Relaxed structures from a DFT study of interstitial Ar in BeO (P63mc)

They can include metastable forms and reference structures, such as a clean host or a free molecule. Learned potentials proposed many of the starting structures, and made any amorphous part.

A periodic cell (ArBe52O52, charge +4, net moment 2 μB), relaxed in DD-RSH-CAM with forces of up to 0.64 eV/Å left:
105
Lattice="6.7271 6.991 0 -2.6908 9.3213 0 4.0363 2.3303 8.741" pbc="T T T"
Be 3.723 5.26 1.163
O 2.662 6.256 1.547
Ar 5.56 6.315 1.488
O 1.404 3.928 1.629
O 0.017 6.233 1.636
O 1.41 8.573 1.635
O 6.786 8.625 1.649
O 0.022 10.875 1.646
O 2.709 10.909 1.635
O 5.42 10.877 1.632
O 1.351 13.164 1.557
O 4.089 13.204 1.65
O -1.252 8.54 1.654
O 4.078 8.6 1.651
Be 2.694 3.077 2.155
Be 1.332 5.468 2.155
Be 0.121 7.787 2.157
Be 2.73 7.811 2.159
Be -1.294 10.114 2.18
Be 1.377 10.119 2.158
Be 4.03 10.177 2.159
Be 6.807 10.188 2.158
Be 2.722 12.433 2.156
Be 5.436 12.382 2.16
Be 5.436 8.305 2.34
Be 4.517 14.526 2.342
O 4.464 5.705 3.469
O 1.302 5.474 3.816
O 0.053 7.778 3.821
O 2.718 7.771 3.822
O 1.363 10.121 3.843
O 4.065 10.105 3.811
O 6.758 10.145 3.815
O 2.696 12.439 3.819
O 5.373 12.442 3.813
O 2.69 3.039 3.851
O 8.094 7.767 3.86
O 5.464 7.872 3.852
O 4.157 14.772 3.854
O 3.61 5.189 4.07
Be 1.366 8.594 4.344
Be -0.002 10.824 4.326
Be 2.752 10.849 4.35
Be 1.335 3.914 4.363
Be 4.036 8.587 4.407
Be 6.809 8.654 4.394
Be 5.397 10.898 4.364
Be 4.052 13.172 4.409
Be 6.67 13.21 4.362
Be 5.507 15.545 4.397
Be 4.046 3.462 4.51
Be 2.31 6.44 4.524
Be 5.809 6.464 4.487
O 4.062 3.861 6.022
O 2.677 6.247 6.034
O 5.416 6.238 5.971
O 1.378 8.537 5.978
O 4.048 8.563 6.013
O 6.742 8.569 6.022
O 2.728 10.884 5.985
O 5.399 10.893 5.998
O 8.084 10.916 5.985
O 4.043 13.2 6.015
O 6.732 13.218 6
O 5.398 15.534 6.024
O 9.407 8.534 6.184
Be 2.673 3.222 6.527
Be 4.055 5.463 6.55
Be 8.001 7.726 6.483
Be 5.367 7.807 6.545
Be 1.47 10.042 6.492
Be 4.077 10.118 6.548
Be 6.735 10.155 6.524
Be 4.052 14.721 6.549
Be 6.771 14.749 6.527
Be 2.719 7.797 6.579
Be 2.736 12.411 6.582
Be 5.397 12.435 6.551
Be 8.053 12.447 6.576
Be 9.469 8.559 7.91
O 9.432 10.143 8.134
O 8.13 17.072 8.12
O 6.725 5.414 8.167
O 4.065 5.455 8.168
O 2.711 7.78 8.199
O 5.369 7.783 8.162
O 4.071 10.113 8.192
O 6.743 10.157 8.161
O 2.701 12.421 8.21
O 8.093 12.441 8.199
O 5.398 12.452 8.195
O 6.777 14.745 8.165
O 8.043 7.749 8.281
Be 6.584 8.677 8.61
Be 5.414 15.349 8.612
Be 4.072 3.916 8.703
Be 5.394 6.226 8.704
Be 4.031 8.565 8.722
Be 2.742 10.874 8.707
Be 5.396 10.923 8.717
Be 8.093 10.912 8.709
Be 4.045 13.185 8.73
Be 6.755 13.197 8.721
Be 9.441 13.218 8.716
Be 8.11 15.533 8.703
